Simulation summary

formula	symmetry	case	method	remark	result	expt.
α-SeBr	-	-	LDA	doubtful	hole effective mass (harmonic mean over directions) 1.311 m₀	-
Si2CGe	No. 156	-2.25% strain applied along the [0001] axis	GFN1-xTB (tight binding)	-	atomic volume 16.4 A^3/atom	-
orthorhombic Ag3Sn	-	(010) in-plane biaxial strain of +2.4%	PBE	-	distance from Ag to its farthest first-shell neighbor 3.135 Å; out-of-plane strain normal to (010) -2.077 %	-
LaLuO3	P3m1	-	revPBE	-	ΔEf -3.41 eV per atom	-
Ta2NbN3	No. 26	-	r²SCAN	-	density of states within about 0.4 eV of the Fermi energy 0.108 states/eV per atom	-
TiNb3Ru8Al4	R-3m	-	PET-OMat-S (machine-learned potential)	-	ΔEf -0.66 eV per atom	-
CoPdPt	No. 156	in the CoPdNi lattice	PW91	-	density of states within about 0.2 eV of the Fermi energy 0.969 states/eV per atom; ⟨vF⟩ 4.115 10⁵ m/s; spin polarisation of the electronic states near the Fermi level -56.94 %; largest local spin magnetic moment μ_spin 1.892 μ_B	-
normal spinel Mg2SnO4	-	-	PBE	-	atomic volume 11.6 A^3/atom	-
HfTa3Si4	No. 25	-	PBE	-	density of states within about 0.2 eV of the Fermi energy 0.453 states/eV per atom	-
YSc2InN4	I4/mmm	+6.75% shear strain between [110] and [001]	LDA	-	elastic strain energy 22.21 meV atom⁻¹; stress in shear 8.735 GPa; hole effective mass (harmonic mean over directions) 0.379 m₀	-
ordered In0.5Ga0.5N	No. 8	-2.25% biaxial strain in (010), no Poisson relaxation	PBEsol	-	mean NN distance 1.967 Å; min. N–1NN distance 1.905 Å; distance from N to its farthest first-shell neighbor 2.155 Å	-
ordered Sn0.5Ge0.5Bi2Te4	-	atomically thin sheet, uniaxial Δa/a0 = +2% at fixed transverse dimensions, with a the shortest lattice vector	HSE06	-	ionisation energy 5.26 eV	-
Ba2ZnMoO6	No. 225	-	PBE	-	ΔEf -2.34 eV per atom	-
Ba5In4S7Te4	No. 44	(001) in-plane biaxial strain of +2%	AM05	-	calculated energy band gap 1.01 eV	unstrained Ba5In4S7Te4 (Imm2): band gap = 2.13 eV (optical absorption edge)
LiMgBi	No. 129	-	PET-OMat-S (machine-learned potential)	-	Hill shear modulus 16.62 GPa; VRH-averaged elastic modulus E 43.19 GPa; C11 60.21 GPa; C12 29.70 GPa; C13 21.38 GPa; C33 58.36 GPa	-
ordered Sn0.3Ge0.3Si0.4	No. 44	[010] axis strained by +1.5%, remaining dimensions unchanged	PBE	-	calculated energy band gap 0.00 eV	-
Pt5Se4	No. 14	-	GFN1-xTB (tight binding)	-	atomic volume 19.6 A^3/atom	volume = 18.35 Å³/atom (diffraction)
Al3BP2As2	No. 25	-	SevenNet-0 (machine-learned potential)	-	Hill shear modulus 35.52 GPa; VRH-averaged elastic modulus E 93.37 GPa	-
SnSe2	-	atomically thin sheet	rev-vdW-DF2	-	calculated lowest direct bandgap 1.030 eV	-
NdMnSi3	No. 194	-	PBE	-	ΔEf -0.48 eV per atom	-
SrSnHfTiO6	No. 216	-	MACE-MPA-0 (machine-learned potential)	-	ΔEf -2.94 eV per atom	-
YInSc4Al2N8	No. 8	-	PBE	-	atomic volume 14.1 A^3/atom	-
Co3TlN	No. 221	without spin polarization	PBEsol	-	atomic volume 11.1 A^3/atom	-
Li2NiW2O8	No. 2	(010) in-plane biaxial strain of -0.5%	PBEsol	-	magnetic moment per atom 0.15 μ_B/atom	-